Calculated properties

At the DFT (r2SCAN) level, ordered InP$_{0.875}$As$_{0.125}$ [Cm, no. 8] (-3% biaxial strain parallel to (010), zero out-of-plane strain) shows a reciprocal of the direction-averaged inverse hole effective mass of 0.202 m_0, a ΔE vs. the undeformed cell of 25.50 meV/atom and a ⟨σ$_∥$⟩ (tension positive) of -5.484 GPa.
At the DFT (PBEsol) level, zinc telluride (+1.6% biaxial strain parallel to (001), zero out-of-plane strain) (remark: without LO-TO splitting) shows an ω$_{max}$(Γ) of 172 cm-1. Experiment gives unstrained ZnTe (zinc blende, F-43m) a highest zone-centre phonon of 177 cm⁻¹ (single crystal, 300 K, off-resonance Raman).
According to revPBE, a two-dimensional crystal of TaSnSe$_4$ (biaxially strained in plane by +2.4%) has a N(E) within ~0.2 eV of E$_F$ of 0.273 states/eV per atom.
At the DFT (PBEsol) level, ordered Ta$_{0.5}$Nb$_{0.5}$Se$_4$ [P422, no. 89] shows a mass per unit volume of 6.821 g cm⁻³, a mean nearest-neighbor separation of 2.560 angstrom, a unit cell dimension a of 5.888 angstrom, a unit cell dimension c of 6.359 angstrom and an average distance from the Se site to its 5 nearest neighbors of 2.778 angstrom.
At the hybrid DFT (HSE06) level, hexagonal chromium disilicide (+2.4% [0001] uniaxial strain) shows a calculated lowest direct band-gap energy E$_{dir}$ of 1.670 eV. Experiment gives unstrained CrSi2 (P6222) a smallest direct gap of 0.67 eV (optical absorption).
At the GFN1-xTB (tight binding) level, ordered BiTe$_{0.5}$Se$_{0.5}$ [P3m1, no. 156] (under biaxial strain of +2% in the (0001) plane) shows a V/N of 29.0 A^3/atom.
At the PBE+U level, Sr$_2$NiSn$_3$O$_9$ [Fmm2, no. 42] shows a V/N of 13.4 A^3/atom.
At the HSE06@PBE level, La$_2$LuAlO$_6$ [C2/m, no. 12] shows a calculated band gap of 5.94 eV.